Compound, Symmetry, Case, Theory, Remark, Work function [eV], experiment
hexagonal Fe₃Al₂Si (10-10), "P6₃/mmc, No. 194", 4.1 Å film, PBEsol, -, 4.57, -
tetragonal Ti₃WRu₂ (110), "P4/mmm, No. 123", 6.5 Å film, r²SCAN+SOC, -, 4.66, -
IrRh₄, -, "thin (110)-oriented layer, about 8 Å thick ({210} on the underlying cubic axes), with Co for the outermost Rh", PBEsol, -, 4.62, -
tetragonal Hf₂Ti₃CN₄ (110), "I4mm, No. 107", 6.5 Å film, r²SCAN+SOC, -, 2.61, -
tetragonal MoCo₃Ni₄ (100), "I4/mmm, No. 139", 5.2 Å film, r2SCAN, -, 4.55, -
In2MnTeO8, Cmmm, "(100) surface, 9.9 Å film", PBEsol, -, 7.33, -
trigonal Hf₃ZrC₂Sn₂ (11-20), "P3m1, No. 156", 8.3 Å film, PBEsol, -, 3.68, -
Pd5Sn2, Ibam, "(010) surface, 12.5 Å film", r2SCAN, -, 4.33, -
monoclinic MnFeSi₂ (100), "P2₁, No. 4", 13.3 Å film, HSE06, doubtful, 4.29, -
Pt₆Cu₅Sb, -, "thin (001)-oriented layer, about 12 Å thick (on the ordered crystal's own axes)", r2SCAN, -, 5.11, -
cubic HfIr₂Zn (110), "Fm-3m, No. 225", 11.0 Å film, vdW-DF3-opt2, -, 4.83, -
orthorhombic YScIr (001), "Pnma, No. 62", 4.3 Å film, r²SCAN+rVV10, -, 2.84, -
Au₃Ag₈, -, "thin (100)-oriented layer, about 9 Å thick ({510} on the underlying cubic axes)", LDA, -, 4.50, -
La2AlSi, Amm2, "(010) surface, 11.2 Å film", HISS+SOC, -, 3.17, -
tetragonal TiPt₃ (100), "I4/mmm, No. 139", 9.7 Å film, HSE06, -, 4.64, "TiPt3 (Pm-3m): work function = 5.02 eV (single crystal, (111) face, ultraviolet photoelectron spectroscopy)"
tetragonal BaZn₂AsSb (100), "P4/nmm, No. 129", 9.7 Å film, HSE06, doubtful, 3.37, -